Calculated properties

Crystal; Symmetry; Case; Method; Remark; Result; experiment
Co3Ni2Si10; C2/m; +1.2% biaxial strain in the (001) plane; GGA-PBE; -; average volume per atom 13.1 A^3/atom; -
TiWO5; #107; under 6 GPa; GGA-PBE; -; average volume per atom 17.0 A^3/atom; -
ScInGa2O6; #146; under biaxial strain of +0.75% in the (0001) plane; LDA; -; harmonic mean of the directional hole effective masses 2.050 mₑ; -
CdMnSeTe; #8; under biaxial strain of -1.5% in the (001) plane; SevenNet-l3i5 (machine-learned potential); -; average volume per atom 30.2 A^3/atom; -
InGaPAs; #156; under biaxial strain of -2.4% in the (0001) plane; HSE03; -; calculated E_g 0.56 eV; -
TaVN2; #174; under biaxial strain of +2% in the (0001) plane; PET-OMAD-S (machine-learned potential); -; average volume per atom 10.6 A^3/atom; -
CaHg2As2; I4/mmm; -; r²SCAN; -; near-Fermi-level density of states (DOS, window half-width ≈ 0.2 eV) 0.428 states/eV per atom; -
NbW2ReS8; Pmm2; +1.6% uniaxial strain along [001]; rev-vdW-DF2; -; "harmonic mean of the directional hole effective masses 0.710 mₑ; elastic strain energy 2.985 meV/atom; σ_uniaxial (tensile > 0) 3.373 GPa"; -
BiSbO4 (bismuth antimonate); #65; under 8 GPa; HSE06@PBE; -; calculated E_g^dir 3.155 eV; -
ZrNbCN; #160; +3% [11-20] uniaxial strain; GGA-PBEsol; -; "near-Fermi-level density of states (DOS, window half-width ≈ 0.2 eV) 0.339 states/eV per atom; mean Fermi velocity ⟨v_F⟩ 6.593 10⁵ m/s; elastic strain energy 12.65 meV/atom; σ_uniaxial (tensile > 0) 11.81 GPa"; -
MnCoS2; #166; +2% [0001] uniaxial strain; GGA-PBEsol; -; ⟨ε_⊥⟩ -0.608 %; -
GeHf2O6; #21; under biaxial strain of -2% in the (100) plane; r²SCAN; -; calculated E_g^dir 4.913 eV; -
Ti4GeSi3; #146; -; PET-OMat-S (machine-learned potential); -; average volume per atom 15.5 A^3/atom; -
SnSi3Ge4; Cm; -0.8% biaxial strain in the (001) plane; GFN1-xTB (tight binding); -; "elastic strain energy 1.343 meV/atom; half-trace of the in-plane stress tensor (compression negative) -1.102 GPa"; -
GaBP2; #156; under biaxial strain of +0.8% in the (0001) plane; GGA-PBEsol; -; "harmonic mean of the directional hole effective masses 0.324 mₑ; elastic strain energy 1.540 meV/atom; half-trace of the in-plane stress tensor (compression negative) 2.009 GPa"; -
C54 titanium disilicide; #70; -; GGA-PBEsol; -; average volume per atom 13.8 A^3/atom; volume 14.14 Å³/atom (diffraction)
MgCd2HgTe4; #6; -; GLLB-SC; -; CBM effective mass 0.09 mₑ; -
TiNi (nitinol); #63; lattice parameters set to ZrNi values; r²SCAN; -; "near-Fermi-level density of states (DOS, window half-width ≈ 0.2 eV) 0.819 states/eV per atom; mean Fermi velocity ⟨v_F⟩ 2.552 10⁵ m/s"; -
AuS2; Fmmm; -; r2SCAN+rVV10; -; "near-Fermi-level density of states (DOS, window half-width ≈ 0.2 eV) 0.940 states/eV per atom; mean Fermi velocity ⟨v_F⟩ 3.210 10⁵ m/s"; -
Cd2SSe; -; isolated sheet; r²SCAN; -; calculated E_g^dir 0.960 eV; -
CsCd4As3; R-3m; -; r2SCAN+D3(BJ)-ATM; -; near-Fermi-level density of states (DOS, window half-width ≈ 0.2 eV) 0.035 states/eV per atom; -
Ga4Sb3P; #215; lattice parameters set to In4Sb3P values; GGA-PBEsol; -; "nearest-neighbor distance averaged over all atoms 2.686 Å; average distance from the Ga site to its 4 nearest neighbors 2.757 Å"; -
β-molybdenum disilicide; #180; -; HSEsol; -; calculated E_g^dir 1.090 eV; -
In6P3As2Sb; #115; -; HSE06+D3(BJ); -; calculated E_g 0.67 eV; -
Sr2ZrVO6; #123; -; GGA-PBE; -; "near-Fermi-level density of states (DOS, window half-width ≈ 0.2 eV) 0.287 states/eV per atom; electron spin polarization in an energy window around E_F 91.80 %; largest on-site spin moment 1.024 μB"; -
Na4Co4PAs3; Pmm2; -; GGA-PBEsol; -; formation energy per atom -0.38 eV per atom; -
Cs3Cl2Br; #187; -; r²SCAN; -; CBM effective mass 0.42 mₑ; -
NaCuAl2O4; #187; -; GGA-PBE; doubtful; near-Fermi-level density of states (DOS, window half-width ≈ 0.2 eV) 0.071 states/eV per atom; -
Au2GeO2; #15; -; MACE-MPA-0 (machine-learned potential); -; average volume per atom 16.4 A^3/atom; -
MgZnO2; #160; under biaxial strain of -2.25% in the (10-10) plane; AM05; doubtful; harmonic mean of the directional hole effective masses 0.723 mₑ; -
TiCoNiSi6; #107; +3% [100] uniaxial strain; GGA-PBE; doubtful: the k-mesh, or the interpolation on it, may be too coarse; near-Fermi-level density of states (DOS, window half-width ≈ 0.2 eV) 0.357 states/eV per atom; -
AlPO4 (aluminium phosphate); #152; under 15 GPa; GGA-PBE; -; average volume per atom 10.4 A^3/atom; AlPO4 (P-43n) at ambient pressure: volume 20.21 Å³/atom (20 K, diffraction)